* Fe₃NiN₄ (P4̄3m): PBEsol average volume per atom 9.4 Å^3/atom
* C₄H₁₀Br₂CuN₁₀ (P1̄), at 2 gigapascals: r2SCAN+rVV10 average volume per atom 9.7 Å^3/atom; vs expt.: C4H10Br2CuN10 (P-1) at ambient pressure: volume 11.06 Å³/atom (295 K, diffraction)
* CrNiF₆ (R3̄): r2SCAN+rVV10 average volume per atom 11.0 Å^3/atom
* Mg4STe3 (R3m): PBEsol average volume per atom 30.4 Å^3/atom